SevenNet-l3i5+D3(BJ) (machine-learned potential) predicts that rhombohedral lithium metaarsenate (R-3c) has an elastic constant C44 of 19.61 GPa, a Poisson's ratio (Hill average) of 0.272, a longitudinal speed of sound in a polycrystal of 4.363 km/s, a transverse speed of sound in a polycrystal of 2.441 km/s and an elastic Debye temperature of 365.7 K.

DFT (PBE) predicts that zinc-blende CdS (F-43m) (at 2 GPa) has an elastic constant C44 of 24.44 GPa, a Poisson's ratio (Hill average) of 0.381, a longitudinal speed of sound in a polycrystal of 4.204 km/s, a transverse speed of sound in a polycrystal of 1.843 km/s and an elastic Debye temperature of 211.2 K. Experiment gives CdS (P63mc) at ambient pressure a Poisson's ratio of 0.364 (isotropic average of measured elastic constants), a transverse speed of sound of 1.76 km/s and a Debye temperature of 215 K (from elastic constants, low-temperature limit, T = 0). Experiment gives CdS (wurtzite, P63mc) at ambient pressure a longitudinal speed of sound of 4.24 km/s.

DFT-LDA gives cubic LiRhIn2 (Fm-3m) an elastic constant C44 of 77.28 GPa, a Poisson's ratio (Hill average) of 0.331, a longitudinal speed of sound in a polycrystal of 4.484 km/s, a transverse speed of sound in a polycrystal of 2.252 km/s and an elastic Debye temperature of 298.9 K.

DFT (r2SCAN) gives B2 RuAl (Pm-3m) an elastic constant C44 of 136.2 GPa, a Drude plasma energy (mean over directions) of 8.038 eV, a resistivity times mean free path, ρλ (mean over directions) of 5.542 10⁻¹⁶ Ω m², a Poisson's ratio (Hill average) of 0.273, a longitudinal speed of sound in a polycrystal of 6.883 km/s and a transverse speed of sound in a polycrystal of 3.846 km/s. In the lab, it shows a Poisson's ratio of 0.28 (polycrystal, experimental column of Table 8).

DFT-LDA gives cubic lithium metal (Fm-3m) an elastic constant C44 of 15.29 GPa and a Poisson's ratio (Hill average) of 0.308. In the lab, Li (bcc, Im-3m) shows a Poisson's ratio of 0.362 (298 K, annealed).

DFT-LDA predicts that rock-salt AgCl (Fm-3m) (at 2 GPa) has an elastic constant C44 of 2.92 GPa and a Poisson's ratio (Hill average) of 0.447. Experimentally, AgCl (Fm-3m) at ambient pressure has a C44 of 6.25 GPa (single crystal, 293 K, ultrasonic). Experimentally, AgCl (rock salt, Fm-3m) at ambient pressure has a Poisson's ratio of 0.415 (293 K, Hill average of single-crystal constants, ultrasonic pulse).

DFT (PBEsol) gives L12 Pt3Sc (Pm-3m) an elastic constant C44 of 134.1 GPa, a Poisson's ratio (Hill average) of 0.294, a longitudinal speed of sound in a polycrystal of 4.692 km/s, a transverse speed of sound in a polycrystal of 2.535 km/s and an elastic Debye temperature of 338.3 K.

PET-OMat-S (machine-learned potential) gives tetragonal In3P2As (I-4m2) an elastic constant C44 of 38.64 GPa, a Poisson's ratio (Hill average) of 0.272, a Vickers hardness (empirical estimate) of 4.390 GPa, a longitudinal speed of sound in a polycrystal of 4.374 km/s, a transverse speed of sound in a polycrystal of 2.449 km/s and an elastic Debye temperature of 268.9 K.

DFT (PBEsol) gives LaZn (Pm-3m) (at 4 GPa) an elastic constant C44 of 46.91 GPa, a Poisson's ratio (Hill average) of 0.318, a longitudinal speed of sound in a polycrystal of 3.840 km/s, a transverse speed of sound in a polycrystal of 1.984 km/s and an elastic Debye temperature of 230.9 K.

PET-OMAD-S (machine-learned potential) gives RuRhNiAl3 (P4mm) an elastic constant C44 of 109.3 GPa, a Poisson's ratio (Hill average) of 0.267, a longitudinal speed of sound in a polycrystal of 6.500 km/s, a transverse speed of sound in a polycrystal of 3.666 km/s and an elastic Debye temperature of 520.6 K.

SevenNet-0 (machine-learned potential) predicts that tetragonal Ti3HfCN3 (P4mm) has an elastic constant C44 of 103.7 GPa, a Poisson's ratio (Hill average) of 0.284, a longitudinal speed of sound in a polycrystal of 7.909 km/s, a transverse speed of sound in a polycrystal of 4.346 km/s and an elastic Debye temperature of 661.2 K.

DFT (PBEsol) gives rock-salt cesium fluoride an elastic constant C44 of 7.66 GPa, a Poisson's ratio (Hill average) of 0.315, a longitudinal speed of sound in a polycrystal of 2.914 km/s, a transverse speed of sound in a polycrystal of 1.514 km/s and an elastic Debye temperature of 169.4 K. When it is measured, the C44 is 7.03 GPa (NaCl structure), the Poisson's ratio is 0.323 (NaCl structure, polycrystal, 298 K, Voigt-Reuss-Hill average of single-crystal constants, from single-crystal elastic constants) and the Debye temperature is 245 K (from measurements near half the Debye temperature).

GFN1-xTB (tight binding) gives trigonal Al3P2As (P3m1) an elastic constant C44 of 29.79 GPa, a Poisson's ratio (Hill average) of 0.286, a Vickers hardness (empirical estimate) of 5.214 GPa, a longitudinal speed of sound in a polycrystal of 6.407 km/s, a transverse speed of sound in a polycrystal of 3.506 km/s and an elastic Debye temperature of 418.8 K.

DFT-LDA predicts that NaCl-type rubidium iodide (at 2 GPa) has an elastic constant C44 of 1.31 GPa and a Poisson's ratio (Hill average) of 0.365. As measured, RbI (Fm-3m) at ambient pressure has a C44 of 2.8 GPa (295 K). As measured, RbI (rock salt, Fm-3m) at ambient pressure has a Poisson's ratio of 0.303 (298 K, Hill average of measured single-crystal constants, ultrasonic pulse).

DFT (PBEsol) predicts that cubic Mo3Ag (Pm-3m) has an elastic constant C44 of 164.4 GPa, a Drude plasma energy (mean over directions) of 6.774 eV, a resistivity times mean free path, ρλ (mean over directions) of 7.415 10⁻¹⁶ Ω m², a Poisson's ratio (Hill average) of 0.324, a longitudinal speed of sound in a polycrystal of 5.927 km/s and a transverse speed of sound in a polycrystal of 3.026 km/s.

PET-MAD-S 1.6 (machine-learned potential) gives tetragonal NbMo2 (I4/mmm) an elastic constant C44 of 64.94 GPa, a Poisson's ratio (Hill average) of 0.298, a longitudinal speed of sound in a polycrystal of 5.319 km/s, a transverse speed of sound in a polycrystal of 2.851 km/s and an elastic Debye temperature of 372.6 K.

PET-OMAD-S (machine-learned potential) predicts that tetragonal TiSiC2 (P-4m2) has an elastic constant C44 of 42.90 GPa, a Poisson's ratio (Hill average) of 0.357, a longitudinal speed of sound in a polycrystal of 8.571 km/s, a transverse speed of sound in a polycrystal of 4.044 km/s and an elastic Debye temperature of 597.6 K.

DFT (PBEsol) predicts that tetragonal B2NAs (P-4m2) (biaxial ε∥ = +2%, (001) plane) has an elastic constant C44 of 174.7 GPa, an energy relative to the unstrained cell of 9.838 meV/atom, a mean in-plane stress, positive in tension of 8.179 GPa, a Poisson's ratio (Hill average) of 0.160, a longitudinal speed of sound in a polycrystal of 9.181 km/s and a transverse speed of sound in a polycrystal of 5.840 km/s.

PET-OMAD-S (machine-learned potential) gives NiAs-type titanium arsenide an elastic constant C44 of 126.6 GPa, a Poisson's ratio (Hill average) of 0.297, a longitudinal speed of sound in a polycrystal of 5.643 km/s, a transverse speed of sound in a polycrystal of 3.033 km/s and an elastic Debye temperature of 391.7 K.

PET-OMAD-S (machine-learned potential) predicts that CaAl2Si2 (P-3m1) has an elastic constant C44 of 35.67 GPa, a Poisson's ratio (Hill average) of 0.250, a longitudinal speed of sound in a polycrystal of 6.619 km/s, a transverse speed of sound in a polycrystal of 3.819 km/s and an elastic Debye temperature of 460.4 K. In experiments on it, the Debye temperature is 390 K (CaAl2Si2 type, calorimetric, relaxation calorimetry).

DFT-LDA gives CsCl-type HfRu an elastic constant C44 of 88.58 GPa, a Poisson's ratio (Hill average) of 0.300, a longitudinal speed of sound in a polycrystal of 5.118 km/s, a transverse speed of sound in a polycrystal of 2.735 km/s and an elastic Debye temperature of 360.5 K.

PET-OMat-S (machine-learned potential) gives NiAgRu2 (P4/mmm) an elastic constant C44 of 113.6 GPa, a Poisson's ratio (Hill average) of 0.346, a longitudinal speed of sound in a polycrystal of 5.231 km/s, a transverse speed of sound in a polycrystal of 2.541 km/s and an elastic Debye temperature of 353.3 K.

PET-MAD-S 1.6 (machine-learned potential) predicts that tetragonal NbAl2Ir (P4/mmm) has an elastic constant C44 of 105.1 GPa, a Poisson's ratio (Hill average) of 0.362, a longitudinal speed of sound in a polycrystal of 5.236 km/s, a transverse speed of sound in a polycrystal of 2.436 km/s and an elastic Debye temperature of 330.6 K.

PET-OMat-S (machine-learned potential) gives trigonal Ir2CuAl (P3m1) an elastic constant C44 of 74.51 GPa, a Poisson's ratio (Hill average) of 0.292, a longitudinal speed of sound in a polycrystal of 4.906 km/s, a transverse speed of sound in a polycrystal of 2.657 km/s and an elastic Debye temperature of 366.8 K.

DFT (PBEsol) predicts that cubic Li2AuSn (F-43m) (at 4 GPa) has an elastic constant C44 of 59.33 GPa and a Poisson's ratio (Hill average) of 0.337.

EAM (force field) gives alpha-zirconium an elastic constant C44 of 30.61 GPa, a Poisson's ratio (Hill average) of 0.356, a longitudinal speed of sound in a polycrystal of 4.599 km/s, a transverse speed of sound in a polycrystal of 2.172 km/s and an elastic Debye temperature of 255.2 K. Measurements on it find a C44 of 32 GPa (hcp, single crystal, 298 K), a Poisson's ratio of 0.33 (α, hcp, polycrystal), a longitudinal speed of sound of 4.65 km/s (polycrystal, 293 K), a transverse speed of sound of 2250 m/s (hexagonal, 298 K) and a Debye temperature of 291 K (calorimetric, low-temperature limit).

DFT (PBEsol) gives fluorite-type scandium dihydride an elastic constant C44 of 83.12 GPa, a Drude plasma energy (mean over directions) of 4.792 eV, a resistivity times mean free path, ρλ (mean over directions) of 12.38 10⁻¹⁶ Ω m², a Poisson's ratio (Hill average) of 0.222, a longitudinal speed of sound in a polycrystal of 8.146 km/s and a transverse speed of sound in a polycrystal of 4.870 km/s.

PET-OMAD-S (machine-learned potential) predicts that rhombohedral calcium cyanamide (R-3m) has an elastic constant C44 of 3.35 GPa and a Poisson's ratio (Hill average) of 0.397.

PET-MAD-S 1.6 (machine-learned potential) predicts that tetragonal TiMo2Pt (P4_2/mmc) has an elastic constant C44 of 61.78 GPa, a Poisson's ratio (Hill average) of 0.341, a longitudinal speed of sound in a polycrystal of 5.127 km/s, a transverse speed of sound in a polycrystal of 2.519 km/s and an elastic Debye temperature of 336.8 K.

SevenNet-l3i5 (machine-learned potential) predicts that rhombohedral WTaC (R3m) has an elastic constant C44 of 51.79 GPa, a Poisson's ratio (Hill average) of 0.376, a longitudinal speed of sound in a polycrystal of 4.341 km/s, a transverse speed of sound in a polycrystal of 1.938 km/s and an elastic Debye temperature of 273.2 K.

DFT (PBEsol) predicts that rock-salt indium monoselenide has an elastic constant C44 of 13.11 GPa, a Poisson's ratio (Hill average) of 0.383, a longitudinal speed of sound in a polycrystal of 3.486 km/s, a transverse speed of sound in a polycrystal of 1.518 km/s and an elastic Debye temperature of 175.7 K. Measurements on InSe (hexagonal) find a Debye temperature of 190 K.

DFT-LDA predicts that cubic Li2CuGe (F-43m) has an elastic constant C44 of 81.64 GPa, a Poisson's ratio (Hill average) of 0.218, a longitudinal speed of sound in a polycrystal of 5.340 km/s, a transverse speed of sound in a polycrystal of 3.206 km/s and an elastic Debye temperature of 456.1 K.